First-principles data

Measurements on K3IO (Pm-3m) find a = 5.283 Å (diffraction). At the DFT-PBEsol level, K$_{3}$IO (space group Pm$\bar{3}$m) shows a D$_{calc}$ of 2.955 g/cm³, an average nearest-neighbor distance ⟨d$_{NN}$⟩ of 2.852 angstrom, a lattice parameter along the a axis of 5.268 angstrom and a ⟨d$_{NN}$⟩ (I site, 12-fold coordination) of 3.725 angstrom.
At the DFT-PBEsol level, CoNi3Si8 (space group Pm-3m) shows a D$_{calc}$ of 4.968 g/cm³, an average nearest-neighbor distance ⟨d$_{NN}$⟩ of 2.308 angstrom, a lattice parameter along the a axis of 5.356 angstrom, an average distance between Co and its 8 nearest neighbours of 2.302 angstrom and an average distance between Ni and its 8 nearest neighbours of 2.325 angstrom.
At the DFT-PBEsol level, HfTiC$_{2}$ (space group I4$_{1}$/amd) shows a D$_{calc}$ of 9.347 g/cm³, an average nearest-neighbor distance ⟨d$_{NN}$⟩ of 2.198 angstrom, a lattice parameter along the a axis of 4.470 angstrom, a c-axis length of 8.906 angstrom and a ⟨d$_{NN}$⟩ (Hf site, 6-fold coordination) of 2.246 angstrom.
In the lab, AgBr (Fm-3m) shows a density of 6.47 g/cm³ (single crystal, 293 K). According to DFT-r2SCAN, B3 AgBr has a D$_{calc}$ of 5.130 g/cm³, an average nearest-neighbor distance ⟨d$_{NN}$⟩ of 2.703 angstrom, a lattice parameter along the a axis of 6.241 angstrom and a ⟨d$_{NN}$⟩ (Ag site, 4-fold coordination) of 2.703 angstrom.
As measured, ZnSr2N2 (I4/mmm) has a = 3.857, c = 12.935 Å (diffraction). According to DFT-PBEsol, ZnSr$_{2}$N$_{2}$ (space group I4/mmm) has a D$_{calc}$ of 4.794 g/cm³, an average nearest-neighbor distance ⟨d$_{NN}$⟩ of 2.102 angstrom, a lattice parameter along the a axis of 3.826 angstrom, a c-axis length of 12.71 angstrom and a ⟨d$_{NN}$⟩ (Sr site, 5-fold coordination) of 2.673 angstrom.
Experimentally, CoAl (Pm-3m) has a density of 6.1 g/cm³ and a = 2.864 Å (β, CsCl type). At the DFT-PBEsol level, B2 CoAl (space group Pm-3m) shows a D$_{calc}$ of 6.342 g/cm³, an average nearest-neighbor distance ⟨d$_{NN}$⟩ of 2.445 angstrom, a lattice parameter along the a axis of 2.823 angstrom and a ⟨d$_{NN}$⟩ (Co site, 8-fold coordination) of 2.445 angstrom.
As measured, Ni2Ca (Fd-3m) has a = 7.252 Å (cubic Laves phase, powder XRD). At the DFT-PBEsol level, C15 Ni$_{2}$Ca (space group Fd$\bar{3}$m) shows a D$_{calc}$ of 5.927 g/cm³, an average nearest-neighbor distance ⟨d$_{NN}$⟩ of 2.642 angstrom, a lattice parameter along the a axis of 7.067 angstrom and a ⟨d$_{NN}$⟩ (Ca site, 16-fold coordination) of 2.962 angstrom.
At the DFT-PBEsol level, Ag$_{3}$Ta (space group Pm$\bar{3}$m) shows a D$_{calc}$ of 12.21 g/cm³, an average nearest-neighbor distance ⟨d$_{NN}$⟩ of 2.895 angstrom, a lattice parameter along the a axis of 4.094 angstrom and a ⟨d$_{NN}$⟩ (Ag site, 12-fold coordination) of 2.895 angstrom.
At the DFT-r2SCAN level, PtRb$_{2}$Ge$_{2}$ (space group P$\bar{3}$m1) shows a D$_{calc}$ of 4.041 g/cm³, an average nearest-neighbor distance ⟨d$_{NN}$⟩ of 2.762 angstrom, a lattice parameter along the a axis of 5.970 angstrom, a c-axis length of 6.807 angstrom and a d$_{avg}$ (Ge site to first-shell neighbours) of 2.181 angstrom.
According to DFT-PBEsol, Al$_{3}$BP$_{4}$ (space group P$\bar{4}$3m) has a D$_{calc}$ of 2.487 g/cm³, an average nearest-neighbor distance ⟨d$_{NN}$⟩ of 2.161 angstrom, a lattice parameter along the a axis of 5.241 angstrom, an average distance between B and its 4 nearest neighbours of 2.046 angstrom and an average distance between Al and its 4 nearest neighbours of 2.354 angstrom.
When unstrained CoSi2 (cubic, Fm-3m) is measured, the density is 4.95 g/cm³. According to DFT-PBEsol, fluorite-type CoSi$_{2}$ (space group Fm$\bar{3}$m) (uniaxially strained by +1% along [110]) has a D$_{calc}$ of 5.080 g/cm³, an average nearest-neighbor distance ⟨d$_{NN}$⟩ of 2.300 angstrom, a min. Si–1NN distance of 2.300 angstrom, a distance from silicon to the furthest atom in its first coordination sphere of 2.307 angstrom and a mean transverse normal strain of -0.295 %.
At the DFT-PBEsol level, Al$_{3}$InN$_{4}$ (space group P3m1) shows a D$_{calc}$ of 4.487 g/cm³, an average nearest-neighbor distance ⟨d$_{NN}$⟩ of 1.914 angstrom, a lattice parameter along the a axis of 3.207 angstrom, a c-axis length of 10.46 angstrom and a ⟨d$_{NN}$⟩ (In site, 4-fold coordination) of 2.096 angstrom.
In the lab, K2Te (Fm-3m) shows a density of 2.51 g/cm³ (fluorite, X-ray) and a = 8.168 Å (antifluorite). According to DFT-r2SCAN, K$_{2}$Te (space group Fm$\bar{3}$m) has a D$_{calc}$ of 2.492 g/cm³, an average nearest-neighbor distance ⟨d$_{NN}$⟩ of 3.545 angstrom, a lattice parameter along the a axis of 8.186 angstrom and a ⟨d$_{NN}$⟩ (Te site, 8-fold coordination) of 3.545 angstrom.
According to DFT-PBEsol, PbKAs (space group P6$_{3}$/mmc) has a D$_{calc}$ of 5.258 g/cm³, an average nearest-neighbor distance ⟨d$_{NN}$⟩ of 3.140 angstrom, a lattice parameter along the a axis of 4.928 angstrom, a c-axis length of 9.646 angstrom and a ⟨d$_{NN}$⟩ (Pb site, 3-fold coordination) of 2.845 angstrom.
According to DFT-PBEsol, CdMgS$_{2}$ (space group P3m1) has a D$_{calc}$ of 3.523 g/cm³, an average nearest-neighbor distance ⟨d$_{NN}$⟩ of 2.474 angstrom, a lattice parameter along the a axis of 4.079 angstrom, a c-axis length of 13.14 angstrom and a ⟨d$_{NN}$⟩ (S site, 4-fold coordination) of 2.487 angstrom.
As measured, InSc3C (Pm-3m) has a = 4.54 Å (powder). At the DFT-PBEsol level, antiperovskite InSc$_{3}$C (space group Pm$\bar{3}$m) shows a D$_{calc}$ of 4.750 g/cm³, an average nearest-neighbor distance ⟨d$_{NN}$⟩ of 2.440 angstrom, a lattice parameter along the a axis of 4.506 angstrom and a ⟨d$_{NN}$⟩ (Sc site, 2-fold coordination) of 2.253 angstrom.
Experimentally, ScPd3 (Pm-3m) has a = 3.958 Å (diffraction). At the DFT-PBEsol level, L12 ScPd3 (space group Pm-3m) shows a D$_{calc}$ of 9.866 g/cm³, an average nearest-neighbor distance ⟨d$_{NN}$⟩ of 2.788 angstrom, a lattice parameter along the a axis of 3.943 angstrom and a ⟨d$_{NN}$⟩ (Pd site, 12-fold coordination) of 2.788 angstrom.
At the DFT-PBEsol level, TiTaCu2 (space group Pmmm) shows a D$_{calc}$ of 10.49 g/cm³, an average nearest-neighbor distance ⟨d$_{NN}$⟩ of 2.673 angstrom, a lattice parameter along the a axis of 2.737 angstrom, a lattice parameter b of 3.822 angstrom, a c-axis length of 5.386 angstrom and a ⟨d$_{NN}$⟩ (Cu site, 12-fold coordination) of 2.711 angstrom.
At the DFT-PBEsol level, HgMgSe$_{2}$ (space group P$\bar{4}$m2) shows a D$_{calc}$ of 5.777 g/cm³, an average nearest-neighbor distance ⟨d$_{NN}$⟩ of 2.594 angstrom, a lattice parameter along the a axis of 4.306 angstrom, a c-axis length of 5.933 angstrom and a ⟨d$_{NN}$⟩ (Hg site, 4-fold coordination) of 2.659 angstrom.
At the DFT-PBEsol level, Ag$_{3}$LiCl$_{4}$ (space group Pm$\bar{3}$m) shows a D$_{calc}$ of 4.976 g/cm³, an average nearest-neighbor distance ⟨d$_{NN}$⟩ of 2.701 angstrom, a lattice parameter along the a axis of 5.402 angstrom, an average distance between Ag and its 6 nearest neighbours of 2.701 angstrom and an average distance between Li and its 6 nearest neighbours of 2.701 angstrom.
Measurements on InCuS2 (I-42d) find a density of 4.74 g/cm³ (roquesite, X-ray density) and a = 5.51 Å (chalcopyrite). According to DFT-PBEsol, chalcopyrite InCuS$_{2}$ has a D$_{calc}$ of 4.844 g/cm³, an average nearest-neighbor distance ⟨d$_{NN}$⟩ of 2.334 angstrom, a lattice parameter along the a axis of 5.484 angstrom, a c-axis length of 11.05 angstrom and a ⟨d$_{NN}$⟩ (In site, 4-fold coordination) of 2.487 angstrom.
According to DFT-PBEsol, CdPd (space group P-6m2) has a D$_{calc}$ of 10.86 g/cm³, an average nearest-neighbor distance ⟨d$_{NN}$⟩ of 2.787 angstrom, a lattice parameter along the a axis of 2.964 angstrom, a c-axis length of 4.399 angstrom and a ⟨d$_{NN}$⟩ (Cd site, 12-fold coordination) of 2.875 angstrom.
At the DFT-PBEsol level, Ga$_{4}$SbP$_{3}$ (space group P$\bar{4}$3m) shows a D$_{calc}$ of 4.651 g/cm³, an average nearest-neighbor distance ⟨d$_{NN}$⟩ of 2.410 angstrom, a lattice parameter along the a axis of 5.606 angstrom, an average distance between Sb and its 4 nearest neighbours of 2.550 angstrom and an average distance between P and its 4 nearest neighbours of 2.390 angstrom.
When TiPd3 (Pm-3m) is measured, a = 3.82 Å (diffraction). According to DFT-PBEsol, L12 TiPd$_{3}$ has a D$_{calc}$ of 10.55 g/cm³, an average nearest-neighbor distance ⟨d$_{NN}$⟩ of 2.734 angstrom, a lattice parameter along the a axis of 3.866 angstrom and a ⟨d$_{NN}$⟩ (Ti site, 12-fold coordination) of 2.734 angstrom.